formula & space group & theory & atomic volume [A^3/atom] & experiment \\
\hline
ZrGeTe$_{4}$ & Cmc2$_{1}$ & rev-vdW-DF2 & 29.6 & volume = 29.04 Å³/atom (150 K, diffraction) \\